First-principles data

compound, space group, case, method, remark, result, measured
monoclinic MgSc5Si, No. 8, -, DFT-r2SCAN, -, formation energy from the elements -0.19 eV atom⁻¹, -
monoclinic CoMgTe3, No. 4, -, r2SCAN+rVV10, -, atomic volume 24.0 Å³ per atom, -
orthorhombic AuSb3Ti2Zn, No. 39, -, r2SCAN+rVV10, -, theoretical VBM–CBM gap 0.00 eV, -
trigonal O2SiZn, No. 147, -, DFT-r2SCAN, -, atomic volume 15.2 Å³ per atom, -
cubic CrMo2V, No. 216, -, DFT-r2SCAN, -, formation energy from the elements 0.01 eV atom⁻¹, -
hexagonal CuScSi, No. 189, -, DFT-r2SCAN, -, net magnetization 0.00 μB per atom, -
Nd2MgTiO6, P21/c, (111) surface, DFT-r2SCAN, 4f levels left out, ionization potential 6.35 eV, -
hexagonal CsCuNi3O8, No. 194, -, r2SCAN+U, -, theoretical VBM–CBM gap 0.97 eV, -
CuAuTa2Se5, C2/m, -, r2SCAN+rVV10, -, calculated density 8.66 g cm⁻³; E_hull (compound itself excluded from the hull) 51 meV per atom; cohesive energy 4.89 eV atom⁻¹; density of states at the Fermi energy 0.21 per eV per atom, -
tetragonal B3Na3O8Si, No. 81, -, DFT-r2SCAN, -, atomic volume 9.5 Å³ per atom, -
monoclinic Fe3GaO6, No. 14, -, r2SCAN+U, -, calculated density 5.52 g cm⁻³; E_hull (compound itself excluded from the hull) 9 meV per atom, -
hexagonal AlFeO6Rh2, No. 187, -, r2SCAN+U, -, largest atom-resolved magnetic moment 3.68 μ_B; magnetisation μ0M 0.00 T; energy of the lowest non-ferromagnetic order relative to the ferromagnetic state -302.5 meV per magnetic atom, -
hexagonal HfMg3O5, No. 194, -, DFT-r2SCAN, -, net magnetization 0.00 μB per atom, -
ClKO3 phase II, -, -, DD-RSH-CAM, -, theoretical VBM–CBM gap 9.81 eV, ClKO3 (P21/m): band gap 8.0 eV (reflection and photoemission yield spectra)
triclinic F22TiY6, No. 2, -, r2SCAN+rVV10, -, formation energy from the elements -4.35 eV atom⁻¹, -
orthorhombic OSeW, No. 25, -, r2SCAN+rVV10, -, atomic volume 16.4 Å³ per atom, -
tetragonal Pd4SbSc2Te3Ti, No. 111, -, DFT-r2SCAN, -, incompressibility 88 GPa, -
tetragonal Be3FePd2, No. 123, -, DFT (LDA), -, incompressibility 212 GPa, -
AlW3Mo2O12, Cmmm, -, r2SCAN+U, -, elastic shear modulus 93 GPa; Young modulus 247 GPa, -
Sr2RhO5, Pna21, -, DFT-r2SCAN, -, largest atom-resolved magnetic moment 1.16 μ_B; magnetisation μ0M 0.00 T; energy of the lowest non-ferromagnetic order relative to the ferromagnetic state -5 meV per magnetic atom, -
triclinic CrCuNi2O6, No. 2, -, r2SCAN+U, -, atomic volume 10.5 Å³ per atom, -
NaMnTe2, R-3m, -, DFT-r2SCAN, -, largest atom-resolved magnetic moment 4.17 μ_B; magnetisation μ0M 0.43 T; spin polarization ratio at the Fermi energy (absolute value) 97 %; energy of the lowest non-ferromagnetic order relative to the ferromagnetic state 17.9 meV per magnetic atom, -
CrFeP2, Pmn21, -, DFT-r2SCAN, -, formation energy from the elements -0.46 eV atom⁻¹, -
orthorhombic Gd3O4, No. 62, -, DFT-r2SCAN, -, calculated density 9.02 g cm⁻³; E_hull (compound itself excluded from the hull) 66 meV per atom; cohesive energy 6.83 eV atom⁻¹, -